Simulation summary

Q: What does r2SCAN give for rhombohedral Ge3Si7 (R3m) (+0.75% biaxial strain in the (0001) plane) (remark: without LO-TO splitting)?
A: The top zone-centre optical mode is 498 cm⁻¹.
Experiment gives Ge3Si7 (alloy, Fd-3m) a highest zone-centre phonon of 499 cm⁻¹ (film, Raman).

Task: estimate the SevenNet-l3i5 (machine-learned potential) result for tetragonal Ni2CuZn4 (I4/mmm) (remark: without LO-TO splitting).
Answer: top zone-centre optical mode 273 cm⁻¹

Q: What does rigid-ion Morse (force field) give for orthorhombic GdScO3 (+1% uniaxial strain along [100]) (remark: without LO-TO splitting)?
A: The top zone-centre optical mode is 724 cm⁻¹.
Experimentally, unstrained GdScO3 (Pnma) has a highest zone-centre phonon of 669 cm⁻¹ (single crystal, polarized Raman scattering at room temperature).

Q: What does PET-OMat-S (machine-learned potential) give for tetragonal MgTaN2 (I41/amd) (remark: without LO-TO splitting)?
A: The top zone-centre optical mode is 568 cm⁻¹.